NbP(110) (No. 109), thickness t = 8.2 Å / PBE (remark: doubtful: so small a gap may close between the k-points) / calculated E_gap: 0.0 eV; vs lab value: bulk NbP (non-centrosymmetric tetragonal, I41md): band gap = 0 eV (metallic, no gap)
ordered Cd₀.₅Hg₀.₅Cl₂ (No. 12), two-dimensional (2D) nanosheet, number of layers: 1 / HSEsol / calculated E_gap: 4.0 eV
NbTaSc₂N₄O₂ (No. 38) / HSEsol / calculated E_gap: 2.3 eV
ordered Ga₀.₆Al₀.₄P(112̄0) (No. 160), thickness t = 7.8 Å / HSE06+D3(BJ) / calculated E_gap: 2.0 eV